When rock-salt RbBr (Fm-3m) is calculated with rev-vdW-DF2, the volume is 40.6 Å³/atom. When it is measured, the volume is 40.65 Å³/atom (diffraction).

We ran DFT (PBE) on K3SmGa3B12S12I (P6322) and found that its formation energy is -0.82 eV/atom.

When Ba2BiInSe5 (Cmc21) is calculated with HSE06 hybrid DFT, the formation energy is -1.37 eV/atom.

When SnGeS3 (P21/c) (after r2SCAN+rVV10 structural relaxation) is calculated with G0W0 from PBE, the calculated band gap is 2.35 eV. Experiment gives it a band gap of 2.23 eV.

We ran r²SCAN+rVV10 on inyoite (CaB3O3(OH)5·4H2O) and found that its isotropic shear modulus is 14.1 GPa, its isotropic Young's modulus is 37.2 GPa, its isotropic Poisson's ratio is 0.319, its elastic constant C11 is 59.1 GPa, its elastic constant C12 is 18.5 GPa and its elastic constant C13 is 24.6 GPa.

We ran r²SCAN0 on L21 Mn2VAl and found that its lattice constant a is 6.273 Å. In experiments on it, a = 5.932 Å (L2_1).

When rock-salt calcium monosulfide (Fm-3m) is calculated with DFT (PBE), the calculated least direct gap is 3.18 eV. In the lab, it shows a smallest direct gap of 5.3 eV.

When Li4GeS4 (Pnma) is calculated with DFT-LDA, the volume is 17.4 Å³/atom. In the lab, it shows a volume of 18.59 Å³/atom (diffraction).